Li3Ni3AgO8 in R-3m
functional: PBEsol
average volume per atom: 9 Å^3/atom

SrCaNb2O6 in P4/mmm
functional: PBEsol
average volume per atom: 13 Å^3/atom

Fe in Im-3m, -0.8% biaxial strain in the (001) plane
functional: LDA
average volume per atom: 10 Å^3/atom
experiment: unstrained Fe (Im-3m): volume 11.84 Å³/atom (diffraction)

LaRh3B in Pm-3m, +2.25% uniaxial strain along [001]
functional: r²SCAN
average volume per atom: 16 Å^3/atom
experiment: unstrained LaRh3B (Pm-3m): volume 15.42 Å³/atom (diffraction)

MoIrGe2 in P21
functional: rSCAN
average volume per atom: 15 Å^3/atom

BiMnO3 in P4mm
functional: rev-vdW-DF2
average volume per atom: 12 Å^3/atom

Sn2SSe in Amm2, at p = 1 GPa
functional: rVV10
average volume per atom: 26 Å^3/atom

TiV3Co4Si4 in Pm, uniaxial strain ε = +0.8% along [100]
functional: PET-OMat-S (machine-learned potential)
average volume per atom: 12 Å^3/atom